ThRu3Si2 in P6/mmm, +2% biaxial strain in the (11-20) plane by DFT (r2SCAN) -> average volume per atom 16.8 Å3/atom
HfVS4 in Pc by PET-OMat-S (machine-learned potential) -> average volume per atom 18.2 Å3/atom
NaLiBa2As2 in P-62m by PBE+D3(BJ) -> average volume per atom 28.2 Å3/atom
EuIn2Ir4Ge4 in I-42m by PBE+U -> average volume per atom 19.7 Å3/atom
Ag3NbS4 in P-43m by MACE-MPA-0 (machine-learned potential) -> average volume per atom 29.0 Å3/atom
WReO6 in P4/mmm by AM05 -> average volume per atom 13.5 Å3/atom
Pb4SnSeTe4 in R3m by DFT (PBE) -> average volume per atom 33.8 Å3/atom
CuIn4 in I4/mmm, +2% uniaxial strain along [001] by DFT (PBE) -> average volume per atom 23.7 Å3/atom
SmLaMn10 in Immm by DFT (PBE) -> average volume per atom 15.9 Å3/atom
CaCu2Si2 in I4/mmm, at 8 GPa by LAK -> average volume per atom 15.3 Å3/atom; vs lab value: CaCu2Si2 (I4/mmm) at ambient pressure: volume = 16.32 Å³/atom (diffraction)
PtNiGe2 in Pmc2_1, -2.4% uniaxial strain along [010] by PET-OMat-S (machine-learned potential) -> average volume per atom 15.1 Å3/atom
PbSi2C2Sn in P3m1, +1.5% biaxial strain in the (0001) plane by rev-vdW-DF2 -> average volume per atom 17.3 Å3/atom